r²SCAN predicts that orthorhombic TiW (Amm2) has a Drude plasma energy ħΩ_p of 4.52 eV, a root mean square (RMS) electron velocity on the Fermi surface of 3.67 ×10⁵ m/s, a ρλ of 10.1 ×10⁻¹⁶ Ω m², a smallest principal plasma frequency of 4.04 eV, a highest plasma frequency ωp in any direction of 5.16 eV and a best-axis ρλ of 7.91 ×10⁻¹⁶ Ω m².
r²SCAN gives monoclinic MnTi5N6 (C2/m) a d ln μ/d ln V of the magnetic moment μ of 0.55 and an incompressibility K of 271 GPa.
r²SCAN predicts that orthorhombic VCr5Rh6 (Immm) has a mean Bader atomic volume of vanadium of 9.2 Å^3, a mean Bader atomic volume of chromium of 10.5 Å^3 and a mean Bader atomic volume of rhodium of 16.9 Å^3.
r²SCAN gives CsCl-type GdCd (Pm-3m) a ΔEf of -0.36 eV/atom.
r2SCAN+rVV10 predicts that monoclinic CsGeI3 (C2/m) has a volume per atom of 41.4 Å³ per atom. When CsGeI3 (R3m) is measured, the volume is 42.79 Å³/atom (293 K, diffraction).
HSE gives hexagonal MnInO3 (P63/mmc) a calculated band gap of 2.01 eV.
r2SCAN+U predicts that triclinic Ca2TaVO6 (P-1) has a minimum tantalum–oxygen bond distance d_min of 1.96 Å, a minimum vanadium–oxygen bond distance d_min of 1.98 Å and a minimum calcium–oxygen bond distance d_min of 2.34 Å.
r2SCAN+rVV10 predicts that rhombohedral Ba3La3YTe8 (R-3m) has a density of states at the Fermi level of 0.36 per eV per atom.